DFT results

We ran DFT-r2SCAN on the PbSnS2(010) surface (space group C2/m) (10.3 Å thin film) and found that its electron work function is 4.14 eV. Experimentally, Sn0.5Pb0.5S (alloy, orthorhombic layered (SnS type), Pnma) has a work function of 4.2 eV (film, (100) face, UPS).

We ran DFT-PBEsol on a (100) thin film of RuCuAl4 (approximately 12 Å thick, with Ga on the outermost Al sites) and found that its electron work function is 4.33 eV.

When an isolated sheet of NiSe2 (space group P-3m1) (5L) is calculated with DFT (LDA), the electron work function is 5.07 eV.

We ran DFT-PBEsol on the (110) surface of LaYAgCu (space group F-43m) (10.2 Å film) and found that its electron work function is 3.02 eV.

When the Y6In2N(111) surface (space group Fm-3m) (11.1 Å thin film) is calculated with DFT-HSE06, the electron work function is 3.58 eV.

We ran DFT-HSE06 on the NiCu3(001) surface (space group Pmmn) (17.2 Å thin film) and found that its electron work function is 4.55 eV.

When the ScTi2Ga4(101) surface (space group I4/mmm) (16.6 Å thin film) is calculated with DFT-HSE06, the electron work function is 4.54 eV.

When the Mg2ZrIr3(010) surface (space group Cmmm) (6.7 Å thin film) is calculated with DFT-PBEsol, the electron work function is 4.56 eV.

When the TiV3C2P2(11-20) surface (space group P3m1) (6.1 Å thin film) is calculated with DFT-HSE06, the electron work function is 4.50 eV.

We ran optB88-vdW on the Mg3Y3CuSi2(10-10) surface (space group P-62m) (18.5 Å thin film) and found that its electron work function is 3.17 eV.

We ran BLYP on the La3ZnIn2(110) surface (space group P4/mmm) (8.0 Å thin film) and found that its electron work function is 2.16 eV.

We ran r2SCAN+rVV10 on the CoNiAs(110) surface (space group F-43m) (3.8 Å thin film) and found that its electron work function is 4.76 eV.

When the Sc2HfIn3(101) surface (space group P4/mmm) (12.2 Å thin film) is calculated with r2SCAN+D3(BJ)-ATM, the electron work function is 3.65 eV.

We ran DFT (LDA) on the (0001) surface of Te (space group P3121) (9.9 Å film) and found that its electron work function is 4.58 eV. In experiments on Te (P3121), the work function is 4.7 eV (polycrystal, preferred literature value).

When an isolated sheet of ordered Hf0.5Zr0.5Se0.5Te1.5 (space group Cm) (1 ML) is calculated with DFT-r2SCAN, the electron work function is 4.87 eV.

We ran DFT-HSE06 on the In2AlSb3(100) surface (space group Pmmn) (10.0 Å thin film) and found that its electron work function is 4.25 eV.